| formula | space group | system | method | remark | volume [Å³ per atom] | lab value |
|---|---|---|---|---|---|---|
| Al2Pd | Fm-3m | (001)-plane biaxial strain: +3.6% | MEAM (force field) | - | 16.2 | - |
| ScLi2RbSb2 | P-3m1 | - | hybrid DFT (HSE06) | - | 27.0 | - |
| MgCu4P2 | P42/mnm | - | PET-OMAD-S (machine-learned potential) | - | 13.3 | - |
| SnTe2 | P63/mmc | - | vdW-DF3-opt2 | - | 31.3 | - |
| C54-TiSi2 | - | (001)-plane biaxial strain: -1.2% | AM05 | - | 13.4 | unstrained TiSi2 (Fddd): volume 14.14 Å³/atom (diffraction) |
| ZnHOF | R3m | relaxed from the Cm phase | SevenNet-0 (machine-learned potential) | - | 10.6 | ZnHOF (Pnma): volume 9.38 Å³/atom (diffraction) |
| MgSrNI | P63mc | - | PET-OMAD-S (machine-learned potential) | - | 21.3 | - |
| Pd5Zn | P-62m | - | PET-MAD-S 1.6 (machine-learned potential) | - | 14.7 | - |
| ordered Ga0.2In0.8N | I4/m | - | DFT (r2SCAN) | - | 12.1 | - |
| ordered Ga0.625Al0.375P | R3m | - | hybrid DFT (HSE06) | - | 20.5 | - |
| Cs2TeBr4I2 | I4/mmm | - | DFT (r2SCAN) | - | 40.9 | - |
| Ba3MgN2O | P4/mmm | - | hybrid DFT (HSE06) | - | 22.8 | - |
| LuLa3O6 | P3m1 | at 5 GPa | CHGNet 0.3.0 (machine-learned potential) | - | 15.1 | - |
| Al4PtSi | P4/mmm | - | hybrid DFT (HSE06) | - | 17.4 | - |
| InCuAg | I4mm | - | DFT (r2SCAN) | doubtful: it relaxed to a cell whose proportions differ from the given one's by over 8% | 16.8 | - |
| In4NP3 | R3m | (0001)-plane biaxial strain: +2% | DFT (PBEsol) | - | 23.4 | - |
| Ga2Co3Ge2 | Immm | - | r²SCAN+rVV10 | - | 12.8 | - |
| Bi2In3ScO4 | Amm2 | - | r²SCAN+rVV10 | - | 18.5 | - |
| Ta2SiC | R-3m | - | DFT (r2SCAN) | - | 14.0 | - |
| ordered Mg0.5Zn0.5O | Pmc21 | - | DFT (PBEsol) | - | 11.8 | - |
| RhTeS2 | C2/m | (001)-plane biaxial strain: +1.6% | DFT (PBEsol) | - | 21.1 | - |
| Tl2CaGeSe4 | I-42m | - | r²SCAN+rVV10 | - | 27.8 | - |
| MgGa2HfO6 | R3 | - | BLYP | - | 11.2 | - |
| Au3Mn2Mg | P4/mmm | - | HISS | not the ground state | 17.5 | - |